Simulation summary

- Rb$_{2}$NaInCl$_{4}$ (space group P2/m): PBEsol m$_{e}$* 0.64 m_e
- Ta$_{2}$CO (space group P-3m1): PBEsol resistivity ρ at 300 K 50 uOhm cm
- Ti$_{2}$VAl$_{2}$ (space group Amm2): AM05 (remark: doubtful: it includes the strain energy of another functional's geometry) formation energy -0.3 eV atom⁻¹
- Mg$_{2}$NiN$_{2}$ (space group C2/m), (001) in-plane biaxial strain of +1.5%: r2SCAN mean density of states in a window of roughly ±0.2 eV centred on E$_{F}$ 0.125 states/eV per atom, strain energy per atom 4.146 meV per atom, average in-plane stress (tensile positive) 3.611 GPa
- Lu$_{2}$Al$_{2}$GaN$_{5}$ (space group R-3m): r2SCAN total (electronic + ionic) dielectric constant 38
- ordered ScSe$_{0.5}$S$_{0.5}$ (space group R-3m): r2SCAN volume 19 Å³ per atom
- Co$_{3}$Ag$_{2}$Al (space group C2/m): PET-OMat-S (machine-learned potential) (remark: without LO-TO splitting) highest phonon wavenumber at q = 0 (without LO–TO splitting) 288 cm^-1
- Ca$_{2}$NiSbO$_{6}$ (space group Fm-3m): r2SCAN mean density of states in a window of roughly ±0.4 eV centred on E$_{F}$ 0.153 states/eV per atom, highest Gamma-point phonon wavenumber of the calculated cell 791.8 cm^-1
- Hf$_{6}$NiGe$_{2}$ (space group P-62m), under uniaxial strain of -1% in the [0001] direction: PET-OMAD-S (machine-learned potential) (remark: without LO-TO splitting) highest phonon wavenumber at q = 0 (without LO–TO splitting) 227 cm^-1
- molybdenum monoarsenide (MoAs) (space group P-6m2): SCAN+rVV10 mean density of states in a window of roughly ±0.4 eV centred on E$_{F}$ 0.413 states/eV per atom
- yttrium selenide fluoride (YSeF) (space group C2/m): DD-RSH-CAM calculated band gap 3.1 eV
- WV$_{2}$C$_{2}$ (space group R-3m): r²SCAN+SOC formation energy -0.3 eV atom⁻¹
- SrCu$_{2}$SiAs (space group I4mm): r2SCAN volume 18 Å³ per atom
- Ti$_{3}$TaAl$_{2}$C$_{2}$ (space group P3m1): r2SCAN min. optical phonon freq. at Γ (imag. as negative) 87.60 cm^-1
- LiThNSe (space group R-3m): HSEsol+SOC calculated lowest direct band-gap energy E$_{dir}$ 2.784 eV
- AgMg$_{2}$Ga (space group R3m): PBEsol incompressibility 58 GPa
- In3P2 (space group P-3m1): HSE06 formation energy 0.1 eV atom⁻¹
- Sn3O4 (space group P21/c), +1.2% biaxial strain in the (100) plane: r²SCAN+rVV10 (remark: without LO-TO splitting) highest phonon wavenumber at q = 0 (without LO–TO splitting) 703 cm^-1 [expt.: Sn3O4 (monoclinic, P21/c): highest zone-centre phonon = 700 cm⁻¹ (film, 295 K, Raman)]
- MnAg$_{2}$AuS$_{4}$ (space group I-42m), +1% equibiaxial strain in (001), other strain components zero: PBEsol (remark: without LO-TO splitting) highest phonon wavenumber at q = 0 (without LO–TO splitting) 388 cm^-1
- Mo$_{2}$Pt$_{3}$Ni (space group P-6m2): PBEsol mean density of states in a window of roughly ±0.2 eV centred on E$_{F}$ 1.018 states/eV per atom, G$_{H}$ 79.42 GPa, isotropic Young's modulus in the Voigt–Reuss–Hill (VRH) scheme 217.3 GPa, elastic constant C$_{11}$ 363.4 GPa, elastic constant C$_{12}$ 265.6 GPa, elastic constant C$_{13}$ 184.2 GPa
- GaAlNP (space group Pmc2$_{1}$): r2SCAN volume 15 Å³ per atom
- ordered Cd$_{0.6}$Zn$_{0.4}$Se$_{0.2}$Te$_{0.8}$ (space group I-4m2): PBEsol m$_{e}$* 0.06 m_e
- ZrTa$_{2}$SiC$_{2}$ (space group P6$_{3}$mc): r2SCAN theoretical density 10.33 g/cm^3, average nearest-neighbor distance 2.302 angstrom, a-axis lattice constant 3.225 angstrom, cell parameter along the c axis 18.04 angstrom, mean bond length between the Si site and its 12 nearest neighbours 2.983 angstrom
- AuCuSb (space group F-43m): HSE06 calculated band gap 0.0 eV